We ran PET-MAD-S 1.6 (machine-learned potential) on In6PBi2Sb3 [Cm, monoclinic] (+1% axial strain in the [001] direction) and found that its volume is 34.4 Å³/atom. We ran MACE-MPA-0 (machine-learned potential) on In4NAs2Sb [R3m, rhombohedral] and found that its volume is 27.4 Å³/atom. When Sn2VReS8 [Imm2, orthorhombic] is calculated with r2SCAN+D3(BJ), the volume is 19.7 Å³/atom. When LaB4C4 [P-6m2, hexagonal] is calculated with GGA-PBEsol, the volume is 12.8 Å³/atom. When AgCu2Al [Pm] is calculated with GGA-PBEsol, the volume is 13.6 Å³/atom. We ran HISS on Mn4AuC2As [P-6m2] (remark: doubtful) and found that its volume is 13.8 Å³/atom. We ran r²SCAN on B19 MoPt (+3% equibiaxial strain in (001)) and found that its volume is 15.7 Å³/atom. We ran r²SCAN on Nb8Cd [I4/mmm] and found that its volume is 18.3 Å³/atom. When C6H8N2O2 [P21/c, monoclinic] (at 8 GPa) is calculated with HSE06+D3(BJ), the volume is 6.7 Å³/atom. Experimentally, C6H8N2O2 (P21/c) at ambient pressure has a volume of 9.13 Å³/atom (100 K, diffraction). When Ga2BiSb [Pmm2] is calculated with r²SCAN, the volume is 30.4 Å³/atom. When Mg3Y3AgCuZn [P-6, hexagonal] is calculated with GGA-PBEsol, the volume is 21.8 Å³/atom. We ran PET-OMat-S (machine-learned potential) on Ga4B3N6P [R3m, rhombohedral] and found that its volume is 10.1 Å³/atom. We ran PET-OMat-S (machine-learned potential) on Ta5VCo10 [Immm, orthorhombic] and found that its volume is 12.9 Å³/atom. When LaAuSe2 [Pc] is calculated with optPBE-vdW, the volume is 32.1 Å³/atom. When VIr4Fe3 [I4/mmm, tetragonal] is calculated with r²SCAN (remark: not the ground state; doubtful), the volume is 13.5 Å³/atom. We ran rev-vdW-DF2 on HfSnS4 [C2/m, monoclinic] and found that its volume is 23.0 Å³/atom. When CrCo2 [Cmcm] (-1% biaxial strain in the (001) plane) is calculated with HSE06, the volume is 9.9 Å³/atom. We ran TM on PtPd5As [P4/mmm] (+0.75% biaxial strain in the (001) plane) and found that its volume is 15.5 Å³/atom. We ran MEAM (force field) on CrCo5 [P4/mmm] and found that its volume is 11.2 Å³/atom. We ran GGA-PBEsol on TiMnCo4Pb2 [P4/nmm] and found that its volume is 13.9 Å³/atom. When La2TaNbO8 [C2, monoclinic] (-1.6% equibiaxial strain in (100)) is calculated with GGA-PBEsol, the volume is 13.3 Å³/atom. When Ni3Cu3Ga2 [Pmmm, orthorhombic] is calculated with GGA-PBEsol, the volume is 11.4 Å³/atom. When TaCoIr [Pmm2] is calculated with MACE-MPA-0 (machine-learned potential), the volume is 14.2 Å³/atom. We ran HSE06+D3(BJ) on C4F4S3 [P-1, triclinic] and found that its volume is 16.5 Å³/atom.